Calculated properties

B2CN (P-4m2) by DFT-r2SCAN -> density 3.15 g/cm³, energy above competing phases 325 meV/atom, cohesive energy 6.60 eV/atom, states at Fermi level 0.14 per eV per atom
Cu2MnO3 (Ama2) by DFT-r2SCAN -> formation energy -1.12 eV per atom
CSCl₆ (P1̄, No. 2) by r²SCAN+D4 -> density 2.18 g/cm³, energy above competing phases 102 meV/atom
Ca₅N₆ (C2/m, No. 12) by DFT-r2SCAN -> density 2.89 g/cm³, energy above competing phases 56 meV/atom, cohesive energy 4.30 eV/atom, states at Fermi level 0.25 per eV per atom
CrMnSi₂P₄ (Pc, No. 7) by DFT-r2SCAN -> spin polarisation of a current along its best direction 0.0 %, largest altermagnetic splitting 0.00 eV, mean altermagnetic splitting 0.000 eV, lead of the best altermagnetic order over the best other -53.2 meV per magnetic atom
lithium niobate (P4₂/mnm, No. 136) by DFT-r2SCAN -> theoretical band gap 1.90 eV; vs experiment: LiNbO3 (phase not stated): band gap 4.19 eV (6 K, indirect, optical absorption)
Mn₄OSe₃ (I4̄2m, No. 121) by BEEF-vdW -> density 4.57 g/cm³
BaAg₂Te₂ (P3̄m1, No. 164) by r²SCAN+rVV10 -> theoretical band gap 1.40 eV
calcium heptafluorotantalate (Pmmn, No. 59) by DFT-HSE06 -> volume 15.4 Å³ per atom
InGeI3 (Pnma) by r²SCAN+rVV10 -> density 5.26 g/cm³, energy above competing phases 106 meV/atom, cohesive energy 2.60 eV/atom
Cs₄Ti₂S₇ (C2, No. 5) by r²SCAN+rVV10 -> formation energy -1.52 eV per atom
KMnF4 (P-1) by r²SCAN+U+rVV10 -> volume 13.4 Å³ per atom; vs experiment: KMnF4 (P21/c): volume 14.15 Å³/atom (293 K, diffraction)
Pt₈Cu₅Al₂ (I4̄, No. 82) by DFT-r2SCAN -> volume 13.9 Å³ per atom
KCaB₃O₃F₆ (P6̄c2, No. 188) by r²SCAN0 -> volume 12.7 Å³ per atom
Cs₄P₂O₇ (C2/m, No. 12) by DFT-r2SCAN -> density 4.44 g/cm³, energy above competing phases 11 meV/atom, cohesive energy 4.66 eV/atom
kalsilite (KAlSiO₄) (P6₃, No. 173) by DFT-r2SCAN -> shear modulus 32 GPa, Young's modulus 83 GPa
Li₁₃Cr₅O₁₈ (P1̄, No. 2) by r²SCAN+U+rVV10 -> volume 8.2 Å³ per atom
NaIn₂CrF₆ (Fm3̄m, No. 225) by DFT-PBE -> volume 15.7 Å³ per atom
LaGa₂Ge₂ (I4/mmm, No. 139), treated as non-magnetic by DFT-r2SCAN -> formation energy -0.36 eV per atom
CeIr₂B₂C (I4/mmm, No. 139) by DFT-PBE -> density 12.05 g/cm³, energy above competing phases -13 meV/atom, cohesive energy 7.17 eV/atom, states at Fermi level 0.54 per eV per atom
CsPr₂Ag₃Te₅ (Cmcm, No. 63) by r²SCAN+rVV10 -> density 6.45 g/cm³, energy above competing phases -12 meV/atom
Hf₇Ni₆Sn₇ (Amm2, No. 38) by DFT-PBE -> volume 19.5 Å³ per atom
ZnCo₂MnO₄ (R3̄m, No. 166) by r²SCAN+U+rVV10 -> volume 9.9 Å³ per atom
LiLaGe (P6̄2m, No. 189) by DFT-r2SCAN -> formation energy -0.78 eV per atom
LiCaFeF₆ (P4₂/m, No. 84) by DFT-r2SCAN (remark: the magnetic order is undecided) -> largest atomic moment 4.02 μB, magnetisation 0.49 T, lead of parallel spins over the best other order 0.0 meV per magnetic atom
NiReO₄ (C2/m, No. 12) by DFT-r2SCAN -> density 8.31 g/cm³, energy above competing phases -7 meV/atom, cohesive energy 5.50 eV/atom
WReB4 (P-6m2) by DFT-PBE -> magnetic moment 0.00 μB per atom
LiFe₂O₃ (Cc, No. 9) by r²SCAN+U -> formation energy -1.75 eV per atom
SiHS (R3̄, No. 148) by DFT-r2SCAN -> volume 20.2 Å³ per atom
Gd(OH)₃·H₂O (Pmn2₁, No. 31) by r²SCAN+rVV10 -> density 4.72 g/cm³, energy above competing phases 12 meV/atom, cohesive energy 4.52 eV/atom
RbMnO2 (Pmn21) by r²SCAN+U+rVV10 -> magnetic moment 0.00 μB per atom
Mg₂CdSb₂ (Cm, No. 8) by r²SCAN+rVV10 -> magnetic moment 0.00 μB per atom